Computed values

Crystal  Space group  System  experiment  Functional  Remark  Result
KO3Br  R3m  -  -  r²SCAN+D3(BJ)-ATM  -  m_e* 0.65 m_e
CuPt-ordered AlGaAs2(11-20) surface  -  film 4.0 angstroms in thickness  -  HSE06@PBE  -  calculated electronic band gap 2.39 eV
full-Heusler Co2FeGe(110) surface  -  film 8.1 angstroms in thickness  -  DFT-PBE  -  surface energy per unit area 1.61 J m-2
trigonal Al5GaPAs5  No. 156  P_{Al}^× (site 2 of 5), relative to the pure elements, supercell of 36 atoms  -  DFT (LDA)  doubtful: it includes the strain energy of another functional's geometry  formation energy E_f 1.36 eV
NiPt  R-3m  (10-10) surface, 6.3 Å film  -  MEAM (force field)  -  surface energy per unit area 1.91 J m-2
rhombohedral Hf4C3N(11-20) surface  No. 166  film 4.9 angstroms in thickness  -  DFT-PBEsol  -  D(E) averaged from about 0.2 eV below to about 0.2 eV above E_F 0.480 states/eV per atom
orthorhombic In3PAs2(110) surface  No. 20  film 11.4 angstroms in thickness  -  HSEsol  -  conduction band minimum below the vacuum level 3.85 eV
rhombohedral MnAsO3  No. 160  -  -  DFT-PBEsol  -  volume 12.5 A^3/atom
trigonal SnTiSe4  No. 164  V_{Ti}^×, relative to the pure elements, supercell of 24 atoms  -  PBE+D3(BJ)  -  formation energy E_f 4.99 eV
jadeite (AlNaSi2O6)  -  V_{Al}^×, supercell size: 40 atoms  -  RPBE  -  net spin magnetic moment per cell 3 Bohr magnetons; maximum local spin moment 0.454 Bohr magnetons
triclinic Sn2S2SeTe  No. 1  P_{S} (site 4 of 4), 1/8 substitution  -  rVV10  -  energy of substitution 1.20 eV
orthorhombic Pb2Ge2SSeTe2  No. 25  -  -  DFT-HSE06  -  calculated electronic band gap 0.71 eV
orthorhombic TiSrO3  No. 38  -  TiSrO3 (Pm-3m): volume = 11.91 Å³/atom (diffraction)  DFT-PBE  -  volume 12.3 A^3/atom
Cu3TaSe3S  R3m  -  -  DFT-PBEsol  -  volume 21.3 A^3/atom
rutile CrO2  No. 136  V_{Cr}^×, supercell size: 24 atoms  -  DFT-PBE  -  average nearest-neighbor outward relaxation at the defect site 0.177 Å; maximum atomic displacement in the host lattice 0.231 Å
monoclinic Bi3SbS6  No. 8  -  -  HSE06@PBE  -  calculated electronic band gap 1.50 eV